Hf$_{2}$BBi$_{2}$ (P$\bar{3}$m1) by r2SCAN -> formation energy -0.46 eV/atom
CaPoO3 (Pnma) by HSE06 -> theoretical band gap 1.76 eV
defect chalcopyrite HgAl$_{2}$Se$_{4}$ (I$\bar{4}$) by HSE06+D3 -> formation energy -0.80 eV/atom
Li$_{3}$SbSe$_{4}$ (P$\bar{4}$3m) by HSE06 -> theoretical band gap 2.70 eV
EuCo$_{2}$P$_{2}$ (I4/mmm) by PBE -> density 7.13 g/cm³, energy above competing phases -87 meV/atom, cohesive energy 4.72 eV/atom, states at Fermi level 0.91 per eV per atom
B2 osmium monosilicide (1 0 0) by r2SCAN -> surface energy 2.01 J/m2
Rb$_{2}$SnCl$_{4}$ (Fmm2) by HSE06 -> theoretical least direct gap 3.43 eV
Pd$_{6}$P (1 0 0) (P4/mmm) by r2SCAN -> surface energy 1.51 J/m2
zinc-blende BP (F-43m) by r2SCAN+rVV10 -> volume 11.6 Å³/atom [experimental value: volume = 11.77 Å³/atom (diffraction)]
PbCdF$_{4}$ (I4$_{1}$/amd) by r2SCAN -> formation energy -2.51 eV/atom
YRu (1 1 0) (Pm$\bar{3}$m) by PBE -> surface energy 1.50 J/m2
Li2ZnS2 (P3m1) by r2SCAN -> volume 16.5 Å³/atom
delafossite cuprous ferrite by r2SCAN+U -> formation energy -1.26 eV/atom [experimental value: formation enthalpy = -127.3 kcal/mol (single crystal, 298 K)]
NaTh4Ni4 (Pmmn), (001) surface, no spin by r2SCAN+rVV10 -> surface energy 0.28 J/m2
germanium-doped GaAs with a dopant concentration of 1×10¹³ cm⁻³ under an applied strain of +0.4% by VASP (r2SCAN) (remark: the next with an even envelope) -> splitting to the next level 16.3 meV
RePt$_{3}$B (P$\bar{3}$m1) by PBEsol -> formation energy -0.16 eV/atom
Al2O3: the α-Al2O3(0001) surface with 2 Cl and 2 H added, structure 3c3712 by our DFT code (PBEsol) -> energy from the start 1.76 eV
LaDySi (0 0 1) (Pnma) by r2SCAN -> work function 3.01 eV
Cu$_{2}$ScS$_{2}$ (0001) (P$\bar{3}$m1) by r2SCAN+rVV10 -> work function 3.41 eV
cubic GaN:Mg (N_Mg = 10^17.5 cm⁻³, T$_{growth}$ = 1200 °C, anion share = 1) by our DFT code (r2SCAN) -> Fermi level at 300 K 0.159 eV
LaYCoRu$_{3}$ (0001) (P$\bar{3}$m1), alternative termination, non-spin-polarized by PBE -> surface energy 1.07 J/m2
KBaSrIr (P3m1) by r2SCAN -> density 3.93 g/cm³, energy above competing phases 139 meV/atom, cohesive energy 3.02 eV/atom, states at Fermi level 0.64 per eV per atom
melilite-type Y$_{2}$Be$_{2}$GeO$_{7}$ by r2SCAN (on a learned potential's structures, which DFT didn't relax again where its forces were small, with any size correction from that potential's own relaxations) -> migration barrier for interstitial Cu 0.72 eV
CuPO$_{4}$ (1 0 $\bar{1}$) (C2/c) by r2SCAN+rVV10 (remark: may be polar) -> surface energy 1.03 J/m2